DFT results

With r2SCAN+rVV10, we obtain for PbSe2Tl [Pmmn, no. 59] a volume of 28 Å³/atom.
With r2SCAN+rVV10, we obtain for Be4CdTe5 [I-4m2, no. 119] a net moment of 0.0 μB/atom.
With r²SCAN, we obtain for TiSn4O10 [P-1] a bulk modulus of 212 GPa.
Calculations on Sb4Se3Te3 [Cm, no. 8] with HSE06 yield a computed least direct gap of 0.17 eV and a computed band gap with spin-orbit coupling of 0.17 eV. Experiment gives Sb2Se1.5Te1.5 (alloy) an optical gap of 0.09 eV (optical properties).
With r²SCAN, we obtain for H4Ti2Zr [Fd-3m, no. 227] a bulk modulus of 138 GPa.
Calculations on sarcopside-type Ni3O8P2 [P21/c, no. 14] with r2SCAN+U+rVV10 yield a bulk modulus of 115 GPa.
Calculations on dolomite C2CaMgO6 with r²SCAN yield a volume of 11 Å³/atom. When it is measured, the volume is 10.69 Å³/atom (diffraction).
With r²SCAN, we obtain for the (10-11) surface of Li4LaP2 [R-3m] a work function of 1.7 eV.
Calculations on Sc2(CN2)3 [R-3c] with r²SCAN yield a shear modulus of 31.6 GPa and a Young's modulus of 85 GPa.
Calculations on O7SrV3 [Pmmn, no. 59] with r2SCANh yield a computed least direct gap of 3.04 eV, a density of 3.95 g/cm³ and an energy above competing phases of 0 meV/atom.
With r2SCAN+U, we obtain for MnSiF6 [R-3] a share of the positive part of the expansion at 300 K that modes with a negative Grüneisen parameter cancel, by r2SCAN+U of 0.00 %, a lowest thermal expansion in any direction at 300 K by r2SCAN+U of -3.3 10⁻⁶/K and a highest thermal expansion in any direction at 300 K by r2SCAN+U of 38.5 10⁻⁶/K.
Calculations on the (001) surface of BaCr2As2 [I4/mmm] with PBEsol yield a surface energy of 0.7 J/m2.
Calculations on Fe8Al3 [R-3m] with r2SCAN+DMFT at 600 K with a fixed double counting yield a magnetic ions' share of the states at the poorer edge of the gap by DMFT, taken as 0 if there is no gap or a wide band sets it of 0.00 %.
Calculations on scheelite-type CaMoO4 with r2SCAN+U yield a computed least direct gap of 3.85 eV. When it is measured, the band gap is 4.5 eV (tetragonal scheelite, single crystal, optical absorption).
With r²SCAN, we obtain for Sc2SnSb [R-3m] a computed band gap of 0.0 eV.
With r²SCAN, we obtain for Mn3PtTi4 [Pmmm, no. 47] an energy of formation of -0.4 eV/atom.